crystal & symmetry & case & functional & remark & result & experiment \\
\hline
BaPbHgO2Br2 & Cm & - & r2SCAN & doubtful & m_h* (harmonic average over directions) 2.378 m_e & - \\
GaAs & P42/mnm & - & PET-OMAD-S (machine-learned potential) & - & cell volume per atom 24.0 Å3/atom & GaAs (F-43m): volume 22.59 Å³/atom (diffraction) \\
CuAgIn2S2Se2 & P1 & - & PBEsol & - & Hill shear modulus 19.39 GPa; Hill Young's modulus E_H 52.75 GPa; ω_max(Γ) of the simulation cell 302.2 cm^-1; enthalpy of mixing ΔH_mix from the Cc end members AgInSSe and CuInSSe 3.346 meV/atom; isotropic Poisson ratio (VRH) 0.360; polycrystalline longitudinal sound velocity 4.049 km/s & - \\
Rh4Sn7Pb & P-43m & - & MACE-MPA-0 (machine-learned potential) & - & compression modulus 80 GPa & - \\
MgCd2Zn3Te6 & Cm & - & PBEsol & - & compression modulus 44 GPa & - \\
Zr2WMo3 & R-3m & - & EAM (force field) & without LO-TO splitting & maximum zone-center phonon frequency (no LO-TO splitting) 303 cm^-1 & - \\
PdPtSn2S8 & P-1 & - & rev-vdW-DF2 & - & cell volume per atom 21.0 Å3/atom & - \\
IrCuAl2 & Fm-3m & - & LDA & - & mean density of states in a window of roughly ±0.2 eV centred on E_F 0.354 states/eV per atom; average Fermi velocity 8.258 10⁵ m/s; Hill shear modulus 51.83 GPa; Hill Young's modulus E_H 142.9 GPa; stiffness matrix element C11 215.2 GPa; stiffness matrix element C12 185.7 GPa & - \\
ordered CdSe0.5Te0.5 & I-42d & at 2 GPa & LDA & - & lowest Γ-point phonon frequency excluding acoustic modes (imaginary reported as negative) 30.38 cm^-1 & - \\
ScAl2CNO & R-3m & +3% uniaxial strain along [11-20], other dimensions held & HSE06 & - & computed minimum direct energy gap 1.875 eV; total energy per atom referenced to zero strain 11.74 meV/atom; applied uniaxial stress (σ > 0 for tension) 11.02 GPa & - \\
RbLi2Sb & R-3m & - & MACE-MPA-0+D3(BJ) (machine-learned potential) & - & lowest Γ-point phonon frequency excluding acoustic modes (imaginary reported as negative) 47.25 cm^-1 & - \\
Ga9NAs8 & P31m & +1.6% biaxial strain in the (10-10) plane & r2SCAN & - & unit-cell parameter c 9.743 Å; ρ_calc 5.272 g/cc; average nearest-neighbor distance ⟨d_NN⟩ 2.318 Å; shortest N–neighbor distance in the first coordination shell 2.060 Å; d_max from N to its first coordination shell 2.080 Å; ε_zz (z normal to the (10-10) plane) -0.823 % & - \\